Calculated properties

- SnZrSrBaO6 [No. 216], -0.8% biaxial strain in the (001) plane: HSE06@PBE computed minimum direct band gap 6.296 eV
- BiLiGe2O6 [No. 123]: DFT-PBEsol computed minimum direct band gap 1.303 eV
- alpha-quartz germanium dioxide: DFT-HSE06 computed minimum direct band gap 5.393 eV; vs experimental value: band gap = 6.6 eV (hexagonal, quartz type)
- InGaAl2O6 [R3], +1% biaxial strain in the (0001) plane: DFT (LDA) computed minimum direct band gap 2.798 eV
- MoWSe2Te2 [No. 156]: optB88-vdW computed minimum direct band gap 0.992 eV
- SiGeO4 [No. 65], -1.5% biaxial strain in the (001) plane: HSE06@PBE computed minimum direct band gap 5.278 eV
- Ru4Ge3Si [R3], +1% biaxial strain in the (11-20) plane: DFT-HSE06 (remark: doubtful: the step to a band edge, which was taken from another method's bands, may not hold here) computed minimum direct band gap 0.662 eV
- LuYO3 [No. 156], -2% biaxial strain in the (0001) plane: SCAN computed minimum direct band gap 4.770 eV
- Sr4As2O [I4/mmm]: DFT-PBEsol computed minimum direct band gap 1.131 eV
- PbSiC2 [No. 160], on the lattice of SnSiC2: DFT (LDA) computed minimum direct band gap 1.107 eV
- Tl3AsSe2S [No. 8], +2.25% biaxial strain in the (001) plane, other dimensions held: HSE06@PBE (remark: doubtful: the step to a band edge, which was taken from another method's bands, may not hold here) computed minimum direct band gap 0.999 eV
- Zn2MgO3 [No. 156], at 16 GPa: HSE06@PBE computed minimum direct band gap 3.347 eV; vs experimental value: Zn2MgO3 (alloy, P63mc): band gap = 3.99 eV (film, optical transmission)
- CuBiPCl [P3m1]: HSEsol computed minimum direct band gap 1.779 eV
- ScYN2 [No. 123]: LAK computed minimum direct band gap 0.673 eV
- zinc phosphide [No. 206]: PBE0@PBE computed minimum direct band gap 1.721 eV; vs experimental value: Zn3P2 (P42/nmc): band gap = 1.51 eV (300 K)
- zinc-blende aluminum antimonide, +3% biaxial strain in the (111) plane: DFT-r2SCAN computed minimum direct band gap 1.432 eV; vs experimental value: unstrained AlSb (zincblende, F-43m): smallest direct gap = 2.22 eV (298 K, electroreflectance)
- Al2GaN3 [No. 71]: DFT (LDA) computed minimum direct band gap 2.731 eV; vs experimental value: Al2GaN3 (alloy, P63mc): band gap = 4.87 eV (film, optical transmittance and reflectance)
- B1 lead telluride, -1% uniaxial strain along [001]: GW (G0W0 from PBE) computed minimum direct band gap 1.141 eV; vs experimental value: unstrained PbTe (rocksalt, Fm-3m): smallest direct gap = 0.32 eV (300 K)
- lutetium tantalate [No. 115], at 3 GPa: RPBE computed minimum direct band gap 2.724 eV
- LiAg3S2 [No. 72], +1.5% uniaxial strain along [100]: PBE0@PBE computed minimum direct band gap 3.112 eV
- stephanite (Ag5SbS4), +2% biaxial strain in the (010) plane: HSE06@PBE computed minimum direct band gap 1.315 eV; vs experimental value: unstrained Ag5SbS4 (stephanite, Cmc21): band gap = 1.6 eV
- Ga3InAl2As6 [No. 157], +0.8% biaxial strain in the (0001) plane: DFT-PBEsol computed minimum direct band gap 0.328 eV
- Ge5SiN8 [No. 166]: DFT-PBE computed minimum direct band gap 2.125 eV
- SnMg2S4 [No. 62], +1.2% uniaxial strain along [010]: DFT (LDA) computed minimum direct band gap 1.806 eV; vs experimental value: unstrained SnMg2S4 (orthorhombic, Pnma): band gap = 2.05 eV (approximate)
- zinc-blende aluminum phosphide [No. 216], +2% biaxial strain in the (001) plane, other dimensions held: GW (G0W0 from PBE) computed minimum direct band gap 3.783 eV; vs experimental value: unstrained AlP (zincblende, F-43m): smallest direct gap = 3.63 eV (4 K, optical)
- HfSnO4 [No. 113], on the lattice of SnGeO4: HSEsol computed minimum direct band gap 5.627 eV
- Ga3SeS2 [No. 12]: PBE+D3(BJ) computed minimum direct band gap 1.206 eV
- PbSi5N8 [Pm]: DFT-r2SCAN computed minimum direct band gap 2.047 eV
- FeRuS4 [No. 10], +1% biaxial strain in the (010) plane: DFT (LDA) computed minimum direct band gap 0.920 eV
- GeSi3 [No. 115], +3.6% biaxial strain in the (100) plane: DFT-PBE computed minimum direct band gap 0.389 eV
- AlNbO4 [Cmmm], +2% biaxial strain in the (001) plane: rSCAN computed minimum direct band gap 1.765 eV
- Ge3Si5 [No. 160]: DFT-HSE06 computed minimum direct band gap 1.562 eV